DFT results

compound, symmetry, case, experiment, method, volume [Å³/atom]
PtSi5C5Sn, "P3m1, no. 156", +1.6% uniaxial strain along [1-100], -, PET-OMat-S (machine-learned potential), 12.7
In3ScN4, P3m1, -, -, DFT (LDA), 14.7
rock-salt ScSb, Fm-3m, -, volume 24.87 Å³/atom (diffraction), DFT-PBEsol, 24.6
Pb2Si, "Imm2, no. 44", -, -, DFT-r2SCAN, 33.6
CoCu2Sn, "Pmmn, no. 59", -, -, DFT-PBEsol, 13.1
GeSi5, P3m1, -, -, DFT-PBEsol, 20.4
chalcopyrite copper gallium ditelluride, "I-42d, no. 122", +0.75% uniaxial strain along [001], -, DFT-PBE, 28.3
Mg2AsCl, "P3m1, no. 156", +2.4% biaxial strain in the (0001) plane, -, DFT-PBE, 24.5
Ge2Sn, "P-3m1, no. 164", -, -, DFT (LDA), 26.4
tetragonal tungsten silicide, -, -, volume 13.48 Å³/atom (diffraction), SCAN, 13.3
InLi7O4, C2/m, -, -, SevenNet-0 (machine-learned potential), 12.9
CoZnSiO4, "Imma, no. 74", -2% biaxial strain in the (100) plane, -, DFT-PBEsol, 9.5
NbSn2S6, "P-3m1, no. 164", at 3 GPa, -, rev-vdW-DF2, 20.2
delafossite AgInO2, R-3m, -, volume 14.63 Å³/atom (diffraction), PBE+D3(BJ), 15.2
Lu2Mn2O5, Pbam, -, -, PBE+U, 13.3
CuCo2CrO4, "C2/m, no. 12", -, -, PET-OMat-S (machine-learned potential), 10.5